sodium magnesium trifluoride [Pm-3m] by PET-MAD-S 1.6 (machine-learned potential) -> bulk modulus K 80 GPa [observed: NaMgF3 (Pnma): bulk modulus 75.6 GPa (single crystal, Brillouin scattering)]
AuPd [P4/mmm], lattice fixed to that of AuCu by PBE -> bulk modulus K 260 GPa
HgZnSSe [Pmm2] by PBEsol -> bulk modulus K 63 GPa
Al2PAs [P-4m2] by PBE -> bulk modulus K 74 GPa
Al2Mo [P-3m1] by PET-OMAD-S (machine-learned potential) -> bulk modulus K 155 GPa
AlWCo6 [P4/mmm] by PET-OMat-S (machine-learned potential) -> bulk modulus K 193 GPa
Li6SiWS8 [P-42m] by PBE -> bulk modulus K 10 GPa
Sc2Ni2SnSe [R3m] by PET-OMat-S (machine-learned potential) -> bulk modulus K 94 GPa
KEuPt2As2 [P-3m1] by PET-OMat-S (machine-learned potential) -> bulk modulus K 50 GPa
SiGe [Pmma] by PBE -> bulk modulus K 74 GPa
Lu2ZnS4 [Fd-3m] by PBEsol+D3(BJ) -> bulk modulus K 77 GPa
TiAsCl [P3m1] by PBE+D3(BJ) -> bulk modulus K 37 GPa
Fe2CoAl [P4/mmm] by EAM (force field) (remark: doubtful: it relaxed to a cell whose proportions differ from the given one's by over 8%) -> bulk modulus K 130 GPa
CoPt [Pmma] by MACE-MPA-0 (machine-learned potential) -> bulk modulus K 229 GPa
GdIn3 [Pm-3m] by CHGNet 0.3.0 (machine-learned potential) -> bulk modulus K 57 GPa
cubic strontium titanium oxide [Pm-3m], lattice fixed to that of CaTiO3 by PET-OMat-S (machine-learned potential) -> bulk modulus K 201 GPa [observed: unstrained SrTiO3 (perovskite, Pm-3m): bulk modulus 178.7 GPa (isothermal)]
GaBPAs [P3m1] by PET-MAD-S 1.6 (machine-learned potential) -> bulk modulus K 98 GPa
SnNF [F-43m] by PBEsol -> bulk modulus K 158 GPa
Zn2PbBi [Pm] by PBEsol -> bulk modulus K 58 GPa
In4ScAl3N8 [Cm] by PET-MAD-S 1.6 (machine-learned potential) -> bulk modulus K 163 GPa
Ca2In2O5 [I4/mmm] by PBEsol (remark: doubtful: the k-mesh, or the interpolation on it, may be too coarse) -> bulk modulus K 76 GPa
rock-salt LaSe [Fm-3m] by PBE -> bulk modulus K 69 GPa [observed: bulk modulus 74 GPa (powder, synchrotron X-ray diffraction in a diamond anvil cell)]
PbGe [F-43m] by r²SCAN -> bulk modulus K 42 GPa
Ga2AlPAs2 [P3m1] by PBEsol -> bulk modulus K 76 GPa